* HgSO4 (mercury(II) sulfate) (Pmn21), (1 0 0) slab, film 9.8 angstroms in thickness: DFT (PBE) calculated band gap 1.51 eV; vs experiment: bulk HgSO4 (Pmn21): band gap 4.13 eV (298 K, UV-Vis-NIR transmittance)
* AlN5Sc4 (C2/m): DFT (PBEsol) (remark: doubtful: the gap is so narrow that the bands may be crossed or inverted) calculated band gap 0.10 eV